Zn3BeN2O [P4/mmm, tetragonal]; LDA (VWN); density of states N(E) averaged over approximately EF ± 0.2 eV 0.069 states/eV per atom
FeCo3Pt [P2_1/m, monoclinic]; r2SCAN meta-GGA; total magnetic moment per atom 1.79 μB per atom
RuCrCoGa [F-43m, cubic]; r2SCAN meta-GGA (remark: doubtful); total magnetic moment per atom 0.54 μB per atom
NiTi [P31m, trigonal], +2% uniaxial strain parallel to [0001]; r2SCAN meta-GGA; total magnetic moment per atom 0.17 μB per atom
TlYbF3 [Pm-3m, cubic]; HSE06 hybrid DFT (remark: doubtful: two programs disagree under PBEsol); unit cell dimension a 4.405 Å; D_calc 8.443 g/cm3; mean NN distance 2.385 Å
Zr2CrMnCo2 [Cmcm, orthorhombic]; DFT-LDA; total magnetic moment per atom 0.19 μB per atom
C6H6ClNO [P2_1, monoclinic]; HSE06+D3(BJ); computed VBM–CBM gap 4.89 eV
AlGaN2 [P3m1, trigonal]; HSE06@PBE; computed lowest direct bandgap 4.101 eV
Ba2CaB2O6 [R-3m, rhombohedral]; MACE-MPA-0+D3(BJ) (machine-learned potential); V/N 14.1 A^3/atom [measured: Ba2CaB2O6 (C2/m): volume 13.76 Å³/atom (diffraction)]
TaRh6Au2 [Immm, orthorhombic]; DFT-LDA; density of states N(E) averaged over approximately EF ± 0.2 eV 1.161 states/eV per atom
Mg3Hg3Se5Te [P3m1, trigonal], lattice parameters set to Cd3Hg3Se5Te values; DFT (PBEsol); B0 40 GPa
CaAu3Ni2 [P6/mmm, hexagonal]; SevenNet-0 (machine-learned potential); V/N 18.4 A^3/atom
KInP2S7 [C2], at 2 GPa; r2SCAN meta-GGA; unit cell dimension a 8.669 Å; unit cell dimension b 9.876 Å; cell length c 6.114 Å; D_calc 2.820 g/cm3; mean NN distance 2.193 Å; shortest bond length from K to its first coordination sphere 3.320 Å [measured: KInP2S7 (C2): a = 8.751, b = 9.969, c = 6.315 Å (X-ray diffraction on a twinned crystal, on the paper's own axes); KInP2S7 (phase not stated) at ambient pressure: density 2.686 g/cm³ (single crystal, calculated from X-ray cell)]
AgAuCu3In [P-3m1, trigonal], P-3m1 ordering, 100% unlike pairs; rev-vdW-DF2; computed VBM–CBM gap 0.00 eV
Ba4Cu2S5O [C2/m, monoclinic]; SOGGA (remark: doubtful: it includes the strain energy of another functional's geometry); E_form -1.52 eV per atom
Ti4GeSe10 [P-3m1, trigonal]; HSE06+D3(BJ); density of states N(E) averaged over approximately EF ± 0.4 eV 0.117 states/eV per atom
InGa3N4 [R3m, rhombohedral]; r2SCAN meta-GGA; V/N 12.4 A^3/atom
Sr2Pt3CdSb4 [P-4m2, tetragonal]; r2SCAN meta-GGA; density of states N(E) averaged over approximately EF ± 0.2 eV 0.258 states/eV per atom
ScAgSe2 [R-3m, rhombohedral]; rVV10; hole effective mass (harmonic mean over directions) 0.277 m0
C7H7ClO4 [P-1]; OFR2 (remark: doubtful); hole effective mass (harmonic mean over directions) 5.172 m0
InGaB2As4 [P1], -0.75% biaxial strain in the (001) plane; r2SCAN meta-GGA; energy difference ΔE with respect to the unstrained lattice 1.130 meV/atom; average in-plane stress (tensile positive) -1.263 GPa
C4H6N2O4 [P-1, triclinic], at p = 1 GPa; r2SCAN+D3(BJ) (remark: doubtful); electron effective mass 5.08 m0
In3AlP3As [P3m1, trigonal], -2.25% (0001) biaxial strain; r2SCAN+D4; V/N 23.9 A^3/atom
Ti4MoCu3 [P4/mmm]; EAM (force field) (remark: without LO-TO splitting); highest-frequency Γ mode without LO–TO splitting 251 cm⁻¹
FePt6In [P4/mmm, tetragonal]; r2SCAN meta-GGA; E_form -0.36 eV per atom
Rb2KAs [P6_3/mmc, hexagonal]; MACE-MPA-0 (machine-learned potential); GH 6.89 GPa; VRH-averaged elastic modulus E 17.76 GPa; single-crystal elastic constant C11 26.50 GPa; single-crystal elastic constant C12 13.09 GPa; single-crystal elastic constant C13 6.65 GPa; single-crystal elastic constant C33 22.52 GPa
Cd5BeS3Se3 [P3m1]; r2SCAN+D3(BJ); E_form -0.72 eV per atom
ScMn2P2 [I4/mmm]; optB88-vdW; total magnetic moment per atom 0.26 μB per atom
BaNb2O6 [Pbcn]; B3PW91; computed VBM–CBM gap 5.40 eV [measured: BaNb2O6 (C2221): band gap 3.77 eV (powder, diffuse reflectance)]
Hf2Pt2GaBi [Pmm2, orthorhombic]; PET-OMat-S (machine-learned potential); relative energy E_rel (reference: I-42d ordering) 17.57 meV/atom
Cu2ZnSiTe4 [P1, triclinic]; r2SCAN meta-GGA; D_calc 5.705 g/cm3; mean NN distance 2.560 Å; unit cell dimension a 7.291 Å; unit cell dimension b 7.292 Å; cell length c 8.465 Å [measured: Cu2ZnSiTe4 (tetragonal): density 5.795 g/cm³ (from X-ray cell)]
MgCo6GaC2 [Fm-3m], +1.5% uniaxial strain along [111]; PET-OMat-S (machine-learned potential); V/N 10.6 A^3/atom